Computed values

r2SCAN+SOC predicts that a neutral missing Ta atom (v_{Ta}) (site 3 of 4) in monoclinic Ta2NbCN2 [Cm] (36-atom cell) has a DOS within ~0.4 eV of EF of 0.384 states/eV per atom.
r2SCAN+rVV10 gives rhombohedral aluminum carbide a calculated largest spacing between adjacent energy levels near the Fermi level of 1.679 eV and a calculated ε(lowest unoccupied) − ε(highest occupied) of 1.679 eV. Experimentally, it has a band gap of 3.0 eV (approximate value).
PBEsol predicts that the hexagonal Zr2VC(11-20) surface [P63/mmc] (4.8 Å film) has a surface energy σ of 1.97 J m-2.
PBEsol predicts that a Co-on-Cu substitution (Co_{Cu}) (9-fold site) in tetragonal SrNi4Cu8 [I4/mmm] (12.5% Co) has a DOS within ~0.4 eV of EF of 0.810 states/eV per atom, a spin polarization near the Fermi level of -31.84 %, a total spin magnetic moment of the cell of 1.944 μ_B and a maximum spin magnetic moment on a single atom of 1.493 μ_B.
HISS predicts that the monoclinic Na4GaI5(1 1 0) surface [C2/m] (8.6 Å film) has a calculated band gap of 4.09 eV.
r2SCAN predicts that tetragonal LiCd2GaS4 [I-42m] has a cell volume per atom of 22.8 Å^3/atom.
r2SCAN+rVV10 predicts that a Ge-on-As substitution (Ge_{As}) in tetragonal Ca3AsClBr2 [P4/mmm] (1 in 4) has an energy of substitution of 2.91 eV.
r2SCAN+SOC predicts that a Sn-on-Ti substitution (Sn_{Ti}) in gamma-titanium aluminide (1 in 16) has a DOS within ~0.4 eV of EF of 0.743 states/eV per atom.
HSE06 predicts that B1 aluminum nitride has a lattice parameter a of 4.031 angstrom, a density ρ of 4.158 g/cm³, an average nearest-neighbor distance ⟨dNN⟩ of 2.015 angstrom and a mean separation ⟨d⟩ between aluminum and its 6 closest neighbors of 2.015 angstrom. Measurements on it find a = 4.04 Å (rocksalt). Measurements on AlN (P63mc) find a density of 3.3 g/cm³ (ceramic, 99% purity).
r2SCAN+SOC predicts that a Cu-on-Au substitution (Cu_{Au}) in hexagonal LaAuSi [P63/mmc] (25% Cu) has a DOS within ~0.4 eV of EF of 0.498 states/eV per atom.
r2SCAN-L predicts that orthorhombic MoPdRh7 [Imm2] (remark: doubtful: it includes the strain energy of another functional's geometry) has an energy of mixing ΔE_mix (reference states: MoPd8 and MoRh8, both in space group I4/mmm) of 14.48 meV/atom.
r2SCAN gives cubic BaNiSb [P213] a cell volume per atom of 27.5 Å^3/atom.
r2SCAN predicts that a Sn-on-As substitution (Sn_{As}) in monoclinic Zn2Si2P3As [C2] (1 in 4) (remark: doubtful) has a total spin magnetic moment of the cell of 0.108 μ_B and a maximum spin magnetic moment on a single atom of 0.032 μ_B.
HSE06 gives cubic Ta4SiSe8 [F-43m] a DOS within ~0.4 eV of EF of 0.507 states/eV per atom.
rVV10 gives hexagonal boron nitride (BN) [P-6m2] a cell volume per atom of 9.1 Å^3/atom. Measurements on BN (F-43m) find a volume of 5.91 Å³/atom (diffraction).
r2SCAN+SOC gives Sr substituting for Ba in Ba2Pt3ZnSi4 [C222] (1 in 6) a DOS within ~0.4 eV of EF of 0.436 states/eV per atom.